| crystal | symmetry | case | theory | remark | electron effective mass [m_0] | expt. |
|---|---|---|---|---|---|---|
| AgZnNbO4 | I-4 | (001)-plane biaxial strain: +1.5%, cell clamped out of plane | DFT-r2SCAN | - | 0.63 | - |
| bismuthinite (bismuth sulfide) | Pnma | +1.5% equibiaxial strain in (100) | r2SCAN+D3(BJ) | doubtful: the result may have an error that comes from the set-up or the analysis | 0.55 | Bi2S3 (Pnma): electron mass 0.76 m_e (polycrystal, 3.4e+19 carriers per cm³, 295 K) |
| GeTiO3 | P4mm | at 8 gigapascals | AM05 | doubtful | 0.96 | - |
| SrCaTi4O10 | P1 | (100)-plane biaxial strain: -3%, cell clamped out of plane | DFT-r2SCAN | - | 1.21 | - |
| Ag2HfSe3 | C2/m | - | DFT-PBEsol | doubtful | 0.43 | - |
| C22H12N2O2S | P-1 | at 2 GPa | HSE06+D3(BJ) | doubtful | 3.76 | - |
| C8H4N2S2 | P21/c | at 6 gigapascals | r2SCAN+D3(BJ) | - | 3.36 | - |
| Nb2SbO7F | Cmmm | +3% equibiaxial strain in (001) | mBJ | - | 0.34 | - |
| MgScNO | Pbcm | at 3 gigapascals | LAK | - | 0.69 | - |
| AuCN | P6mm | - | rev-vdW-DF2 | - | 0.20 | - |
| Li2HgSiS2Se2 | Fmm2 | - | DFT-r2SCAN | - | 0.22 | - |
| MgZnPI | Pmm2 | - | DFT-PBEsol | - | 0.34 | - |
| CdAlPTe | R3m | - | DFT-PBEsol | - | 0.11 | - |
| BaSrScSbO6 | R3 | - | DFT-r2SCAN | - | 0.58 | - |
| SrPb2SnTe3S | Pm | +2% uniaxial strain along [100], other dimensions held | DFT-r2SCAN | - | 0.37 | - |
| Ag3InP2O8 | C2/m | (001)-plane biaxial strain: +3%, cell clamped out of plane | DFT-PBEsol | - | 0.43 | - |
| BaInAlF6 | P312 | - | DFT-PBEsol | - | 0.93 | - |
| SrPdF6 | R-3m | - | N12 | doubtful | 1.62 | - |
| Cs3ReO4 | Imm2 | - | HSEsol | doubtful | 1.56 | - |
| LiIn2S3I | Cm | on the lattice of LiIn2Se3I | DFT-r2SCAN | - | 0.31 | - |
| Li2SrGeSe4 | I-42m | at 1.5 GPa | DFT-PBEsol | - | 0.35 | - |
| Hg3HfSe2Br6 | P21/c | shear strain of +3.38% between the [100] and [010] directions | DFT-PBEsol | doubtful | 0.40 | - |
| K2BaTa2O7 | I4/mmm | same cell size and shape as K2SrTa2O7 | r2SCAN+rVV10 | - | 0.45 | - |
| Ge3Cl8 | F-43c | at 4 gigapascals | r2SCAN+D3(BJ) | - | 1.43 | - |
| C20F18 | C2 | - | HSE06+D3 | doubtful | 8.63 | - |
| BaSnO3 (barium stannate) | P4/mmm | same cell size and shape as BaTiO3 | WC | - | 0.22 | BaSnO3 (cubic perovskite, Pm-3m): electron mass 0.36 m_e (film, 7.6e+20 carriers per cm³, degenerate n-type, raised by nonparabolicity) |
| Rb3CrH6 | Fm-3m | - | DFT-HSE06 | - | 0.53 | - |
| LiAlTi2O6 | Pmm2 | - | DFT-PBEsol | doubtful | 2.96 | - |
| C14H14N4O6 | P-1 | at 1.5 gigapascals | GLLB-SC | doubtful | 4.22 | - |
| In2Ga4SeS5 | Cm | shear strain of +5.4% between the [010] and [100] directions | r2SCAN+D3(BJ) | - | 0.20 | - |
| WCl6 (tungsten hexachloride) | R-3 | at 1.5 gigapascals | r2SCAN+rVV10 | doubtful | 0.90 | - |
| SrCaHf2O6 | P4/mmm | - | DFT-PBEsol | - | 0.47 | - |